monoclinic Pb<sub>2</sub>Ge<sub>3</sub> [C2/m, monoclinic]
functional: PET-OMAD-S (machine-learned potential)
remark: without LO-TO splitting
ω<sub>max</sub>(Γ): 245 cm⁻¹

rhombohedral CsAsTe<sub>2</sub> [R3m, rhombohedral]
functional: DFT-PBEsol
remark: without LO-TO splitting
ω<sub>max</sub>(Γ): 180 cm⁻¹

zinc-blende InP, +3.6% shear strain between [001] and [110]
functional: DFT-PBEsol
remark: without LO-TO splitting
ω<sub>max</sub>(Γ): 298 cm⁻¹
measured: unstrained InP (zinc blende (B3), F-43m): highest zone-centre phonon 306.9 cm⁻¹ (confocal micro-Raman)

trigonal Cd<sub>3</sub>HgZn<sub>2</sub>Te<sub>6</sub> [P3m1, trigonal]
functional: PET-OMat-S (machine-learned potential)
remark: without LO-TO splitting
ω<sub>max</sub>(Γ): 175 cm⁻¹

tetragonal ordered Mg<sub>0.25</sub>Cd<sub>0.25</sub>Zn<sub>0.5</sub> [I4/mmm, tetragonal]
functional: DFT-HSE06
remark: without LO-TO splitting
ω<sub>max</sub>(Γ): 218 cm⁻¹

tetragonal Zr<sub>3</sub>NbZn<sub>2</sub> [P4/mmm, tetragonal]
functional: MACE-MPA-0 (machine-learned potential)
remark: without LO-TO splitting
ω<sub>max</sub>(Γ): 173 cm⁻¹

hexagonal RhCuAl<sub>2</sub> [P6<sub>3</sub>mc, hexagonal]
functional: DFT-PBEsol
remark: without LO-TO splitting
ω<sub>max</sub>(Γ): 372 cm⁻¹

tetragonal ordered CdGe<sub>0.5</sub>Si<sub>0.5</sub>N<sub>2</sub> [I-4, tetragonal]
functional: r2SCAN+D3(BJ)
remark: without LO-TO splitting
ω<sub>max</sub>(Γ): 868 cm⁻¹

monoclinic Sr<sub>2</sub>ZnO<sub>2</sub>Br<sub>2</sub> [C2/m, monoclinic], +1% biaxial strain in the (100) plane, other dimensions held
functional: DFT-r2SCAN
remark: without LO-TO splitting
ω<sub>max</sub>(Γ): 691 cm⁻¹

Sn2GeSe3 [P3m1], +0.8% biaxial strain in the (11-20) plane
functional: DFT-r2SCAN
remark: without LO-TO splitting
ω<sub>max</sub>(Γ): 186 cm⁻¹

VRhSb [F-43m], at 5 GPa
functional: MACE-MPA-0 (machine-learned potential)
remark: without LO-TO splitting
ω<sub>max</sub>(Γ): 198 cm⁻¹

monoclinic Ta<sub>2</sub>AgPdAl<sub>2</sub> [C2/m, monoclinic]
functional: DFT-PBEsol
remark: without LO-TO splitting
ω<sub>max</sub>(Γ): 482 cm⁻¹